Volume: calculated and measured

Fe2Sn (P63/mmc). Calculations give 14.02 Å³/atom with PBEsol and 14.77 Å³/atom with MACE-MPA-0 (machine-learned potential). In the lab it is 13.45 Å³/atom (diffraction).

C6H5BKN3 (P-1). Calculations give 13.15 Å³/atom with r²SCAN+rVV10. Experiment gives 13.75 Å³/atom (100 K, diffraction).

CuHgSBr (Pmma). Calculations give 22.25 Å³/atom with LDA, 24.2 Å³/atom with PET-MAD-S 1.6 (machine-learned potential) and 25.03 Å³/atom with PBE. In the lab it is 23.77 Å³/atom (diffraction).

C2H8N5O3P (P21/c). Calculations give 9.1 Å³/atom with r²SCAN+rVV10. In the lab it is 9.48 Å³/atom (120 K, diffraction).